aravaipaite (Pb3AlF9·H2O) (P-1): theory against experiment

Volume: lab: 13.00 Å³/atom (diffraction) | calculated: r2SCAN 12.91 Å³/atom; r²SCAN+rVV10 12.62 Å³/atom